Calculated properties

Mg<sub>3</sub>In<sub>2</sub>SiO<sub>8</sub> in Cm was studied in rSCAN (remark: doubtful: it includes the strain energy of another functional's geometry), where its formation energy from the elements equals -2.6 eV atom⁻¹. Within PBE, CSi<sub>3</sub> in P3m1 (remark: doubtful: it includes the strain energy of another functional's geometry) is found to have a formation energy from the elements of 0.3 eV atom⁻¹. Within LDA, a free-standing 2D crystal of WS<sub>2</sub> (tungsten disulfide) in P6<sub>3</sub>/mmc (1 layer) (remark: doubtful: it includes the strain energy of another functional's geometry) is found to have a formation energy from the elements of -1.0 eV atom⁻¹. Within r2SCAN, Sc3B5As8 in Pm (remark: doubtful: it includes the strain energy of another functional's geometry) is found to have a formation energy from the elements of -0.3 eV atom⁻¹. A sheet of GeBi2Te4 in R3m (1 layer) was studied in r2SCAN+rVV10 (remark: doubtful: it includes the strain energy of another functional's geometry), where its formation energy from the elements equals -0.1 eV atom⁻¹. Within PBE, LaCu<sub>2</sub>InO<sub>4</sub> in C2/m is found to have a formation energy from the elements of -1.7 eV atom⁻¹. Within r2SCAN, zircon-type ScPO4 in I41/amd is found to have a formation energy from the elements of -3.2 eV atom⁻¹. Within PBEsol, Mo<sub>3</sub>Ag<sub>2</sub> in C2/m is found to have a formation energy from the elements of 0.4 eV atom⁻¹. Fe<sub>3</sub>CoNi<sub>8</sub> in Pmmm was studied in PBE, where its formation energy from the elements equals -0.1 eV atom⁻¹. Sc<sub>3</sub>AlGa<sub>2</sub>N<sub>6</sub> in C2/m was studied in MACE-MPA-0 (machine-learned potential), where its formation energy from the elements equals -1.1 eV atom⁻¹. Within PBE, YScTaNbO8 in P2 (remark: doubtful: it includes the strain energy of another functional's geometry) is found to have a formation energy from the elements of -3.1 eV atom⁻¹. A sheet of InGaSSe in R3m (1 layer) was studied in PET-OMat-S+D3(BJ) (machine-learned potential), where its formation energy from the elements equals -0.5 eV atom⁻¹. Within PBE, MgZnSn<sub>2</sub>O<sub>6</sub> in R3 is found to have a formation energy from the elements of -1.8 eV atom⁻¹. β-tin nitride was studied in PBEsol, where its formation energy from the elements equals 0.2 eV atom⁻¹. Within PET-OMat-S (machine-learned potential), ZrWGa<sub>6</sub> in C2/m is found to have a formation energy from the elements of -0.2 eV atom⁻¹. Within PET-OMAD-S (machine-learned potential), Pt<sub>2</sub>Pd<sub>2</sub>GeSi<sub>3</sub> in Pm is found to have a formation energy from the elements of -0.6 eV atom⁻¹. Within PBE, orthorhombic distrontium silicide in Pnma is found to have a formation energy from the elements of -0.4 eV atom⁻¹. Measurements on it find a formation enthalpy of -119.1 kJ/mol (powder, 298 K, Knudsen effusion mass spectrometry and weight loss). A free-standing 2D crystal of TaNbMo<sub>2</sub>Se<sub>8</sub> was studied in PET-OMat-S (machine-learned potential), where its formation energy from the elements equals -0.8 eV atom⁻¹. Ta<sub>2</sub>NbCo<sub>8</sub>Al in C2/m was studied in RPBE (remark: doubtful: it includes the strain energy of another functional's geometry), where its formation energy from the elements equals -0.2 eV atom⁻¹. Within PBEsol, CsCl-type YRh is found to have a formation energy from the elements of -0.8 eV atom⁻¹. In experiments on it, the formation enthalpy is -152 kJ/mol. zinc-blende BP in F-43m was studied in PBEsol, where its formation energy from the elements equals -0.4 eV atom⁻¹. Experiment gives it a formation enthalpy of -115 kJ/mol (give or take 0.024, from β-rhombohedral boron and white phosphorus, at 298 K, by fluorine combustion calorimetry). Within SCAN, ScGaO<sub>3</sub> in R-3 (remark: doubtful: it includes the strain energy of another functional's geometry) is found to have a formation energy from the elements of -2.9 eV atom⁻¹. Sn<sub>3</sub>S<sub>2</sub>Se<sub>4</sub> in Cm was studied in optB88-vdW (remark: doubtful: it includes the strain energy of another functional's geometry), where its formation energy from the elements equals -0.4 eV atom⁻¹. Within PBEsol, Hf<sub>5</sub>Co<sub>4</sub>Ni in P4/mmm is found to have a formation energy from the elements of -0.4 eV atom⁻¹.